Q: What does DFT-HSE06 give for Y5Ir2 (P-1)?
A: The density of states within about 0.4 eV of the Fermi level is 0.759 states/eV per atom.

In the lab, Ag3Sn (Pmmn) shows a volume of 18.49 Å³/atom (diffraction).
Q: What does DFT-r2SCAN give for Ag3Sn (P63/mmc)?
A: The volume is 19 Å³/atom.

Task: estimate the HSE12 result for S_{O} in HfZr3O (R-3m) (sublattice concentration 1/7).
Answer: density of states within about 0.4 eV of the Fermi level 0.463 states/eV per atom

Task: estimate the DFT-r2SCAN result for the (11-20) surface of α-CTa2 (P-3m1) (4.6 Å film).
Answer: surface energy 3.6 J/m2

Task: estimate the DFT (LDA) result for Mg2Cd2HgSeTe4 (C2).
Answer: electron effective mass 0.08 m_e

Task: estimate the DFT (LDA) result for ordered Rb0.2K0.8F(100) surface (C2/m) (11.0 Å thick layer).
Answer: ionization potential 5.5 eV

Task: estimate the r2SCAN+D3(BJ) result for Bi_{Te} (site 1 of 3) in a sheet of Pt4S2Se3Te3 (sublattice concentration 1/6) (remark: doubtful).
Answer: work function 4.6 eV

Task: estimate the DFT-PBEsol result for TaIr3(0001) surface (R-3m) (17.8 Å thick layer).
Answer: work function 5.4 eV

Task: estimate the DFT (LDA) result for Pt3Ni7(110) surface (Pmm2) (8.4 Å thick layer) (remark: doubtful: it includes the strain energy of another functional's geometry).
Answer: surface energy 2.6 J/m2

Q: What does RS-DDH give for neutral V_{Br} (site 1 of 2) in FrNbOBr4 (C2) (35 atoms/cell)?
A: The calculated widest gap near the Fermi level is 2.017 eV, the calculated gap between filled and empty levels is 1.703 eV and the net spin moment of the cell is 1 μB.

Task: estimate the PBEsol+D3(BJ) result for Sn substituting for Ge in CuGePS (R3m) (1 in 13).
Answer: density of states within about 0.4 eV of the Fermi level 0.121 states/eV per atom

Q: What does DFT-r2SCAN give for Zn2WMoN4 (P-6m2)?
A: The electron effective mass is 0.50 m_e.